{"compound": "GaNbC2", "space_group": "P63mc", "method": "RPBE", "formation energy per atom [eV per atom]": 0.25}
{"compound": "GeBi2SeTe3", "space_group": "Imm2", "method": "PBEsol", "formation energy per atom [eV per atom]": -0.10}
{"compound": "Ni2Cu3Al", "space_group": "Pm", "method": "rSCAN", "remark": "doubtful: it includes the strain energy of another functional's geometry", "formation energy per atom [eV per atom]": -0.03}
{"compound": "AuCu2Cl3", "space_group": "P3m1", "method": "PBEsol", "formation energy per atom [eV per atom]": -0.22}
{"compound": "Mg6Se5Te", "space_group": "P3m1", "method": "r2SCAN", "formation energy per atom [eV per atom]": -1.39}
{"compound": "TiSiC2", "space_group": "P3m1", "method": "r²SCAN+rVV10", "formation energy per atom [eV per atom]": -0.24}
{"compound": "SnGe9Si6", "space_group": "P3m1", "method": "PET-MAD-S 1.6 (machine-learned potential)", "formation energy per atom [eV per atom]": 0.04}
{"compound": "4H-ZnS", "space_group": "P63mc", "system": "started as P63mc", "method": "PET-OMAD-S (machine-learned potential)", "formation energy per atom [eV per atom]": -0.83, "measured": "ZnS (sphalerite, F-43m): formation enthalpy -205.98 kJ/mol (298.15 K)"}
{"compound": "HfGeSn3S5Se5", "space_group": "P3m1", "method": "PET-OMat-S+D3(BJ) (machine-learned potential)", "formation energy per atom [eV per atom]": -0.60}
{"compound": "rhombohedral barium titanate", "method": "PBEsol", "formation energy per atom [eV per atom]": -3.22, "measured": "BaTiO3 (P4mm): formation enthalpy -1660 kJ/mol, or -3.441 eV/atom (298 K, Barin's thermochemical tables)"}
{"compound": "ordered Ga0.5Al0.5As0.5P1.5", "space_group": "P3m1", "method": "PBEsol", "formation energy per atom [eV per atom]": -0.14}
{"compound": "BaTiO2Te", "space_group": "I4mm", "method": "MACE-MPA-0 (machine-learned potential)", "formation energy per atom [eV per atom]": -2.14}
{"compound": "Pb2Ge5Si5", "space_group": "P3m1", "method": "PBEsol", "remark": "doubtful: it includes the strain energy of another functional's geometry", "formation energy per atom [eV per atom]": 0.22}
{"compound": "FeCoNi2B4", "space_group": "Pm", "method": "RPBE", "remark": "doubtful: it includes the strain energy of another functional's geometry", "formation energy per atom [eV per atom]": -0.29}
{"compound": "ordered Ba0.5Ca0.5F2", "space_group": "R-3m", "method": "PET-MAD-S 1.6 (machine-learned potential)", "formation energy per atom [eV per atom]": -4.19}
{"compound": "Ni6GaBi", "space_group": "Pmm2", "method": "BLYP", "remark": "doubtful: it includes the strain energy of another functional's geometry", "formation energy per atom [eV per atom]": 0.08}